Computed values

## rhombohedral Al₂PAs [R3m], Ge substituting for Al (next to 1 As and 3 P), biaxially strained by +4.5% in the (0001) plane ({111} in cubic notation), substituted fraction 1/14
GGA-PBE results
calculated maximum gap around the Fermi energy: 0.648 eV
calculated E_LUMO − E_HOMO: 0.000 eV

## rhombohedral ZrSnGeSi₃N₈ [R3m], neutral missing N atom (next to 3 Si and 1 Sn), 28 atoms per supercell
GGA-PBEsol results
calculated maximum gap around the Fermi energy: 0.804 eV
calculated E_LUMO − E_HOMO: 0.000 eV

## trigonal Al₄SeS₃ [P3m1], P substituting for Se, substitution level 1/4
HSEsol results
calculated maximum gap around the Fermi energy: 0.601 eV
calculated E_LUMO − E_HOMO: 0.295 eV
net spin magnetisation per cell: 1 Bohr magnetons
maximum spin magnetic moment on a single atom: 0.243 Bohr magnetons

## MoS₂, Re substituting for Mo in a sheet, 25% Re doping
DFT-LDA results
calculated maximum gap around the Fermi energy: 1.728 eV
calculated E_LUMO − E_HOMO: 0.000 eV

## monoclinic CuP₂ [P2₁/c], Ag substituting for Cu, substitution level 1/8
B3LYP results
calculated maximum gap around the Fermi energy: 1.939 eV
calculated E_LUMO − E_HOMO: 1.939 eV
experimental value: undoped CuP2 (P21/c): band gap 1.55 eV (optical absorption edge at room temperature)

## rutile GeO2 [P42/mnm]
DFT-LDA results
calculated maximum gap around the Fermi energy: 1.027 eV
calculated E_LUMO − E_HOMO: 1.027 eV
experimental value: band gap 4.68 eV (rutile, 10 K, optical absorption)

## orthorhombic LiHS [Pmc2₁], Mn substituting for Li, 25% Mn doping
HSE06 hybrid DFT results
calculated maximum gap around the Fermi energy: 1.800 eV
calculated E_LUMO − E_HOMO: 0.516 eV
net spin magnetisation per cell: 4 Bohr magnetons
maximum spin magnetic moment on a single atom: 4.019 Bohr magnetons

## trigonal Zn₃SSeTe [P3m1], neutral Te self-interstitial, 36 atoms per supercell
HSE06@PBE results
calculated maximum gap around the Fermi energy: 1.242 eV
calculated E_LUMO − E_HOMO: 1.242 eV